First-principles data

K8Pb2O7(O2) (P1) by G0W0@HSE06 → min. Eg^dir (G0W0, HSE06 start) 4.33 eV, G0W0 offset of the lowest direct gap above the band gap (HSE06 starting point) 0.05 eV
CdCs2Se3 (#9), start: HSE06 by G0W0@HSE06 → min. Eg^dir (G0W0, HSE06 start) 3.68 eV, G0W0 offset of the lowest direct gap above the band gap (HSE06 starting point) 0.31 eV
B2S3 (#199) by G0W0@HSE06 → min. Eg^dir (G0W0, HSE06 start) 3.69 eV, G0W0 offset of the lowest direct gap above the band gap (HSE06 starting point) 0.60 eV
As5F12In3 (#9), start: HSE06 by G0W0@HSE06 → min. Eg^dir (G0W0, HSE06 start) 4.24 eV, G0W0 offset of the lowest direct gap above the band gap (HSE06 starting point) 0.03 eV
CdNa4O3 (#119) by G0W0@HSE06 → min. Eg^dir (G0W0, HSE06 start) 3.71 eV, G0W0 offset of the lowest direct gap above the band gap (HSE06 starting point) 0.00 eV
B2CaO6Pb (#148) by G0W0@HSE06 → min. Eg^dir (G0W0, HSE06 start) 5.39 eV, G0W0 offset of the lowest direct gap above the band gap (HSE06 starting point) 0.59 eV
Ga2Te5 (#87) by G0W0@HSE06 → min. Eg^dir (G0W0, HSE06 start) 1.76 eV, G0W0 offset of the lowest direct gap above the band gap (HSE06 starting point) 0.03 eV [experiment: Ga2Te5 (I4/m): smallest direct gap = 1.36 eV (film, optical absorption corrected for scattering)]
KTlBiF6 (P21/c), start: HSE06 by G0W0@HSE06 → min. Eg^dir (G0W0, HSE06 start) 5.06 eV, G0W0 offset of the lowest direct gap above the band gap (HSE06 starting point) 0.04 eV
BiCd2K3O6 (#12) by G0W0@HSE06 → min. Eg^dir (G0W0, HSE06 start) 3.61 eV, G0W0 offset of the lowest direct gap above the band gap (HSE06 starting point) 0.14 eV
F6NO5PZr2 (#109), start: HSE06 by G0W0@HSE06 → min. Eg^dir (G0W0, HSE06 start) 6.39 eV, G0W0 offset of the lowest direct gap above the band gap (HSE06 starting point) 0.00 eV
As14I2MoO2Rb10S2 (#1), start: HSE06 by G0W0@HSE06 → min. Eg^dir (G0W0, HSE06 start) 2.23 eV, G0W0 offset of the lowest direct gap above the band gap (HSE06 starting point) 0.00 eV
ClNa3O6 (#111) by G0W0@HSE06 → min. Eg^dir (G0W0, HSE06 start) 5.34 eV, G0W0 offset of the lowest direct gap above the band gap (HSE06 starting point) 0.11 eV
O4PtS (#84), start: HSE06 by G0W0@HSE06 → min. Eg^dir (G0W0, HSE06 start) 6.21 eV, G0W0 offset of the lowest direct gap above the band gap (HSE06 starting point) 0.18 eV